DFT results

Within DFT-LDA, columbite calcium metaniobate ((001) plane strained biaxially by +0.75%) is found to have a lattice parameter a of 14.96 Å, a b lattice parameter of 5.681 Å, a unit cell dimension c of 5.125 Å, a ρ_calc of 4.909 g/cm^3, a nearest-neighbor distance averaged over all atoms of 1.906 Å and a shortest O–neighbor distance in the first coordination shell of 1.784 Å. As measured, CaNb2O6 (Pbcn) has a = 14.986, b = 5.748, c = 5.225 Å (powder, X-ray diffraction, on the paper's own axes). As measured, unstrained CaNb2O6 (Pbcn) has a density of 4.72 g/cm³.
Within mBJ, HfTi2SiO8 (Pmmm) is found to have a calculated electronic band gap of 2.5 eV.
H12CuSnN2O6 (P-1) was studied in r2SCAN+D3(BJ) (remark: doubtful), where its conduction-band effective mass equals 3.58 m₀.
A sheet of ZnTe was studied in r2SCAN+rVV10, where its electron affinity χ equals 4.1 eV.
orthorhombic calcium metagermanate perovskite was studied in revPBE, where its volume equals 11 A^3/atom. As measured, it has a volume of 10.32 Å³/atom (diffraction).
VMn2Sn (Fm-3m) was studied in SevenNet-0 (machine-learned potential), where its bulk modulus equals 183 GPa.
beta-gallium nitride ((110) in-plane biaxial strain of +2.4%, no out-of-plane cell relaxation) was studied in Tersoff (force field), where its frequency of the lowest Γ-point optical mode (negative values denote imaginary frequencies) equals 727.7 cm^-1.
Cd4Hg2SSe5 (P3m1) (-0.5% uniaxial strain along [0001]) was studied in DFT-LDA, where its strain energy equals 0.150 meV/atom and its stress along the uniaxial loading direction (positive for tension) equals -0.314 GPa.
Within DFT (r2SCAN), AgCuZn2 (P4/mmm) (ε_[110] = +4.5%, uniaxial) is found to have a DOS near EF (about ±0.2 eV) of 0.242 states/eV per atom and an average band velocity magnitude at EF of 13.14 10⁵ m/s.
chromium ditelluride (Pa-3) (alternating spin-up and spin-down (111) planes) was studied in revPBE (remark: doubtful: it includes the strain energy of another functional's geometry), where its ΔE vs. ferromagnetic start equals 20.31 meV per Cr atom.
A 2D sheet of ZrPtSe4 was studied in DFT (PBE), where its electron affinity χ equals 5.0 eV.
ordered Ta0.6Nb0.4C (R-3m) ((0001) plane strained biaxially by -1%) was studied in PET-MAD-S 1.6 (machine-learned potential), where its volume equals 11 A^3/atom.
Within PET-OMAD-S (machine-learned potential), Ru6Ge2Si (P-6) ((0001) plane strained biaxially by -0.5%) is found to have a volume of 14 A^3/atom.
Cu2InAlO4 (P-3m1) was studied in AM05, where its volume equals 12 A^3/atom.
Within DFT-LDA, ordered Ge0.5Si2.5N4 (Pm) is found to have a lattice parameter a of 7.640 Å, a b lattice parameter of 2.925 Å, a unit cell dimension c of 7.663 Å, a ρ_calc of 3.633 g/cm^3, a nearest-neighbor distance averaged over all atoms of 1.734 Å and a lattice parameter β (conventional cell) of 119.8 deg.
ordered Mg0.5Zn0.5Se (R-3m) (at 1.5 GPa) was studied in WC, where its calculated Eg^dir equals 0.605 eV.
Within SCAN, HgCdSeTe (R3m) is found to have a DOS near EF (about ±0.2 eV) of 0.481 states/eV per atom and an average band velocity magnitude at EF of 5.290 10⁵ m/s.
TaW2N3 (R32) ((0001) plane strained biaxially by +3%) was studied in DFT (r2SCAN), where its volume equals 11 A^3/atom.
ordered Hg0.5Zn0.5Se (R3m) ((0001) plane strained biaxially by -1%) was studied in Stillinger-Weber (force field), where its volume equals 25 A^3/atom.
La3Pt2 (R-3) was studied in SCAN (remark: doubtful: it includes the strain energy of another functional's geometry), where its enthalpy of formation equals -1.2 eV atom⁻¹.
CSi9 (R3m) was studied in DFT (PBEsol), where its volume equals 18 A^3/atom.
ordered Ta0.5Nb0.5N (Cm) was studied in DFT (PBE), where its DOS near EF (about ±0.4 eV) equals 0.090 states/eV per atom and its relative energy E_rel (reference: Imm2 ordering) equals -0.592 meV/atom.
Within DFT (PBEsol), ScAl2N3 (P3m1) (+2% biaxial strain in the (0001) plane) is found to have a calculated electronic band gap of 2.8 eV.
Mg2SnGeO6 (R3) was studied in LAK, where its conduction-band effective mass equals 0.34 m₀.
Ta2NbN3 (Imm2) (ε_[010] = -2.25%, uniaxial) was studied in PET-MAD-S 1.6 (machine-learned potential), where its strain energy equals 11.56 meV/atom and its stress along the uniaxial loading direction (positive for tension) equals -15.66 GPa.
Within DFT (PBEsol), Zn3WN4 (P21) is found to have a volume of 12 A^3/atom.
Within DFT (PBEsol), Zr2Ti2VN5 (R3m) is found to have a lattice parameter a of 3.065 Å, a unit cell dimension c of 37.34 Å, a ρ_calc of 6.543 g/cm^3, a nearest-neighbor distance averaged over all atoms of 2.146 Å, a shortest Ti–neighbor distance in the first coordination shell of 2.112 Å and a longest Ti–neighbour distance in the first coordination sphere of 2.146 Å.
Within DFT (r2SCAN), WGeSi (Cmcm) is found to have a longest W–neighbour distance in the first coordination sphere of 2.717 Å.
Within PBE+D3(BJ), TiSnNbSe6 (Cm) is found to have an enthalpy of formation of -0.7 eV atom⁻¹.
PbBr2 (Cmce) (+1% biaxial strain in the (001) plane) was studied in DFT-LDA, where its calculated electronic band gap equals 2.2 eV. In experiments on unstrained PbBr2 (Pnma), the optical gap is 3.97 eV (8 K, polarized reflectance).
Within DFT (PBE), a 2D sheet of cobalt chloride (+1.2% in-plane biaxial strain) is found to have an electron affinity χ of 5.9 eV.
SiSn (Imm2) (+1.2% biaxial strain in the (001) plane) was studied in MACE-MPA-0+D3(BJ) (machine-learned potential), where its strain energy equals 1.583 meV/atom and its mean in-plane normal stress in the tension-positive convention equals 0.793 GPa.